DFT results

With r²SCAN, we obtain for ZrSm2PbO7 [#13] (remark: 4f moments left out) a magnetic moment of 0.00 μB/atom.

With r²SCAN, we obtain for CuAg2PO4 [#1] an energy of the cheapest swap of two unlike atoms of 0.60 eV.

With r²SCAN+U, we obtain for V4HfO6 [#62] a shear modulus of 88 GPa and a Young's modulus of 225 GPa.

Calculations on a (112)-oriented surface of BiSn2Ga [#122] with RPBE yield a surface energy of 0.28 J/m2.

With RPBE, we obtain for the (201) surface of Sc4GeTe3 [Cmmm] (remark: on (201), N next to Sc, H to Ge and Sc) a barrier to splitting gaseous NH3 in RPBE of 0.52 eV, a barrier to splitting adsorbed NH3 in RPBE of 1.22 eV and a transition-state energy for splitting NH3 in RPBE of 0.52 eV.

With RPBE, we obtain for the (201) surface of ThPd5Cd2 [Pbam] an adsorption energy of H by RPBE of -0.13 eV.

Calculations on bcc barium with r²SCAN+rVV10 yield a volume of 62.7 Å³/atom. In experiments on it, the volume is 62.50 Å³/atom (5 K, diffraction).

Calculations on BeZnO2 [#122] with r²SCAN, without spin-orbit coupling, over all directions yield an electron effective mass of 0.39 m_e.